First-principles data

| crystal | symmetry | system | observed | method | result |
|---|---|---|---|---|---|
| Ag | - | - | volume 17.06 Å³/atom (diffraction) | GGA-PBE | mean atomic volume 17.8 Å^3/atom |
| rhombohedral BaO₃Ti | - | - | a = 5.654, c = 6.954 Å (diffraction); BaO3Ti (perovskite, P4mm): density 6.02 g/cm³ | GGA-PBEsol | ρ 6.051 g/cc; average nearest-neighbour interatomic distance 2.058 angstrom; a 5.649 angstrom; lattice parameter c 6.946 angstrom; d_min(Ti–any atom) 1.881 angstrom |
| Mg₆S₅Te | P3m1 | - | - | GGA-PBE | formation energy from the elements -1.32 eV atom⁻¹ |
| Au2ZnSnTe4 | I-42m | +1.12% shear strain between [110] and [001] | - | GGA-PBEsol | density of states at the Fermi energy 0.205 states/eV per atom; strain energy 0.262 meV atom⁻¹; shearing stress 0.247 GPa |